Within MACE-MPA-0 (machine-learned potential), CaIn2Si2O8 [P-3c1] is found to have an energy of formation of -2.52 eV/atom.
BaAlSn [P-6m2] was studied in PET-MAD-S 1.6 (machine-learned potential), where its energy of formation equals -0.58 eV/atom.
Ag<sub>2</sub>CoSn [Pm] was studied in DFT (PBEsol), where its energy of formation equals 0.16 eV/atom.
Within r2SCAN meta-GGA, β-Sn<sub>3</sub>N<sub>4</sub> is found to have an energy of formation of 0.21 eV/atom.
Zr2VCN2 [P-3m1] was studied in vdW-DF (remark: doubtful: it includes the strain energy of another functional's geometry), where its energy of formation equals -1.36 eV/atom.
HfPtSi [F-43m] was studied in DFT (PBEsol), where its energy of formation equals -1.03 eV/atom.
SbO2 [Fm-3m] was studied in DFT (PBEsol), where its energy of formation equals -1.13 eV/atom. Experiment gives Sb2O4 (orthorhombic, Pna21) a formation enthalpy of -214 kcal/mol, or -1.55 eV/atom (298 K).
HfSn2PtSe8 [C2/m] was studied in WC (remark: doubtful: it includes the strain energy of another functional's geometry), where its energy of formation equals -0.55 eV/atom.
Within DFT (PBE), Pt<sub>3</sub>Cu [P-6m2] (remark: doubtful: it includes the strain energy of another functional's geometry) is found to have an energy of formation of -0.02 eV/atom.
Within RPBE, Ge<sub>6</sub>SSe<sub>3</sub>Te<sub>2</sub> [Cm] is found to have an energy of formation of -0.13 eV/atom.
HfZr2NbO8 [Cm] was studied in DFT (PBEsol), where its energy of formation equals -3.29 eV/atom.
In<sub>2</sub>GaP<sub>3</sub> [P3m1] was studied in DFT (PBE), where its energy of formation equals -0.26 eV/atom.
Within PET-MAD-S 1.6 (machine-learned potential), Hf<sub>3</sub>TaNb<sub>2</sub>C<sub>6</sub> [P-3m1] is found to have an energy of formation of -0.94 eV/atom.
Li4AgInPb2 [R-3m] was studied in PET-OMat-S (machine-learned potential), where its energy of formation equals -0.27 eV/atom.
Within vdW-DF-C09, LaCu [Pm-3m] is found to have an energy of formation of 0.00 eV/atom.
Within revTPSS, Zr<sub>3</sub>TiN<sub>2</sub> [Imma] (Ima2 order) (remark: doubtful: it includes the strain energy of another functional's geometry) is found to have an energy of formation of -1.31 eV/atom.
Within r2SCAN meta-GGA, Ni<sub>4</sub>Hg<sub>3</sub>Sn<sub>3</sub> [P2/m] (remark: doubtful: it includes the strain energy of another functional's geometry) is found to have an energy of formation of 0.03 eV/atom.
CdMg4S5 [R3m] was studied in PET-MAD-S 1.6 (machine-learned potential), where its energy of formation equals -1.51 eV/atom.
Within SevenNet-l3i5 (machine-learned potential), Zr<sub>2</sub>GeO<sub>6</sub> [Immm] is found to have an energy of formation of -2.49 eV/atom.
BaBiSe<sub>2</sub>Br [I4mm] was studied in SCAN (remark: doubtful: it includes the strain energy of another functional's geometry), where its energy of formation equals -1.14 eV/atom.
Hf4Sn2CN [P-3m1] was studied in DFT (PBEsol), where its energy of formation equals -1.02 eV/atom.
Within revPBE, Pd<sub>3</sub>Au<sub>2</sub>CuSn<sub>6</sub> [P-3m1] is found to have an energy of formation of -0.25 eV/atom.
Within MACE-MPA-0 (machine-learned potential), ZrReSi [P-62m] is found to have an energy of formation of -0.76 eV/atom.
Within DFT (PBE), wurtzite BP is found to have an energy of formation of -0.42 eV/atom. In experiments on BP (F-43m), the formation enthalpy is -115 kJ/mol (give or take 0.024, from β-rhombohedral boron and white phosphorus, at 298 K, by fluorine combustion calorimetry).
CuInSn [Cm] was studied in SevenNet-l3i5 (machine-learned potential) (remark: doubtful), where its energy of formation equals 0.11 eV/atom.
Hf<sub>3</sub>SnC<sub>2</sub> [P-3m1] was studied in r2SCAN meta-GGA, where its energy of formation equals 0.08 eV/atom.
Within r2SCAN meta-GGA, ZnSiAs<sub>2</sub> [P4/mmm] (remark: doubtful: it includes the strain energy of another functional's geometry) is found to have an energy of formation of 0.53 eV/atom. As measured, ZnSiAs2 (I-42d) has a formation enthalpy of -0.241 eV/atom.
Within r2SCAN meta-GGA, InSc<sub>3</sub>O<sub>6</sub> [R3] (remark: doubtful: it includes the strain energy of another functional's geometry) is found to have an energy of formation of -3.35 eV/atom.
hexagonal MnPtGa was studied in DFT (PBE), where its energy of formation equals -0.45 eV/atom.
NiPt<sub>3</sub>Si<sub>4</sub> [Pm] was studied in DFT (PBE), where its energy of formation equals -0.63 eV/atom.
NaCuSn [P6<sub>3</sub>/mmc] was studied in TPSS (remark: doubtful: it includes the strain energy of another functional's geometry), where its energy of formation equals 0.02 eV/atom.
Within SevenNet-l3i5 (machine-learned potential), Ti2Ga2SnGe [P4mm] is found to have an energy of formation of -0.40 eV/atom.